## MgZn3O4 (magnesium zinc oxide) [Cm]
r²SCAN results
formation energy: -1.9 eV per atom

## rutile-type CoF2
GGA-PBEsol results
volume: 11 Å³ per atom
experiment: volume 11.68 Å³/atom (diffraction)

## AlCu intermetallic, film with its surfaces parallel to the (10-10) planes, about 7 Å thick ({211} on the underlying cubic axes), with Ni for the outermost Cu
GGA-PBE results
work function: 4.3 eV

## TaNbWC3 [Imm2], (010) surface, 8.9 Å film
WC results
density of states within about 0.2 eV of the Fermi level: 0.612 states/eV per atom

## ZrTiSn2S8 (zirconium titanium tin sulfide) [P3m1], Ga_Sn (site 2 of 2), 1 in 6
PBE+D3(BJ) results
remark: doubtful: the moment doesn't fit the electron count, so bands are partly filled on this k-mesh
net spin moment of the cell: 0.810 μB
largest spin moment on one atom: 0.076 μB

## BiSbTe3 [C2/m], two-dimensional structure, 1 layer
PET-OMAD-S+D3(BJ) (machine-learned potential) results
cleavage energy: 0.8 J/m²

## NiAl intermetallic [R-3m], V_Al×, under +1.6% of biaxial strain in the (0001) plane ({111} on the underlying cubic axes), 32-atom cell, Al-rich
LDA results
remark: doubtful: it includes the strain energy of another functional's geometry
formation energy: 2.5 eV

## rosiaite-type SrSb2O6, V_O×, 27-atom cell, from the pure elements
RPBE results
remark: doubtful: it includes the strain energy of another functional's geometry
formation energy: 2.9 eV

## HfNbAlC (hafnium niobium aluminum carbide) [P-3m1]
GGA-PBEsol results
density of states within about 0.2 eV of the Fermi level: 0.308 states/eV per atom

## ScInN2 (scandium indium nitride) [R-3m], (11-20) surface, 6.5 Å film
GGA-PBE results
ionization potential: 4.1 eV

## KScBr4 (potassium scandium bromide) [Cmmm], (010) surface, 15.9 Å film
GGA-PBE results
ionization potential: 6.7 eV

## BeF2 (beryllium fluoride) [P6_222], (10-11) surface, 10.0 Å film
HSE06 results
ionization potential: 10.6 eV

## Ti2Al5 intermetallic [R-3m], O_i×, 28-atom cell
GGA-PBE results
density of states within about 0.4 eV of the Fermi level: 0.651 states/eV per atom

## HfRe2 intermetallic [P6_3/mmc], Re_Hf×, 36-atom cell, Re-rich
r²SCAN results
formation energy: 1.3 eV

## FeSi-type OsSi [P213], (001) surface, 7.1 Å film
HSEsol results
remark: doubtful: the step to a band edge, which was taken from another method's bands, may not hold here
calculated band gap: 0.2 eV
experiment: bulk OsSi (cubic FeSi type, P213): band gap 0.34 eV (300 K)

## BiPO4(001) surface [Cmcm], 3.6 Å film
r²SCAN results
electron affinity: 3.8 eV

## Mg5ZnO6 (magnesium zinc oxide) [Cmmm]
PBEsol+D3(BJ) results
remark: doubtful: it includes the strain energy of another functional's geometry
formation energy: -2.7 eV per atom

## CuZrSiAs(100) surface [P4/nmm], 9.1 Å film
GGA-PBE results
work function: 4.5 eV

## ZrMoS4 (zirconium molybdenum sulfide) [P-6m2], S_Mo×, 24-atom cell
GFN1-xTB (tight binding) results
remark: doubtful: it relaxed to a cell whose proportions differ from the given one's by over 8%
density of states within about 0.4 eV of the Fermi level: 0.338 states/eV per atom

## CoNi intermetallic [Fd-3m], (001) surface, 6.9 Å film
EAM (force field) results
surface energy: 2.0 J/m²

## GeO2(100) surface [P4_32_12], 7.5 Å film
vdW-DF-cx results
calculated smallest direct gap: 1.980 eV
experiment: bulk GeO2 (rutile, P42/mnm): band gap 4.68 eV (10 K, optical absorption)

## K2Be2AsP [P-6m2], Ge substituting for As, 1 in 4
GGA-PBEsol results
substitution energy: 1.9 eV

## Cu2O (copper oxide) [Pn-3m], Pd_Cu, 1 in 16
GGA-PBEsol results
calculated widest gap near the Fermi level: 0.209 eV
calculated gap between filled and empty levels: 0.000 eV
experiment: undoped Cu2O (Pn-3m): band gap 2.2 eV (direct)

## MoSSe [Pnma], two-dimensional structure, 3 layers
r2SCAN+D3(BJ) results
electron affinity: 4.1 eV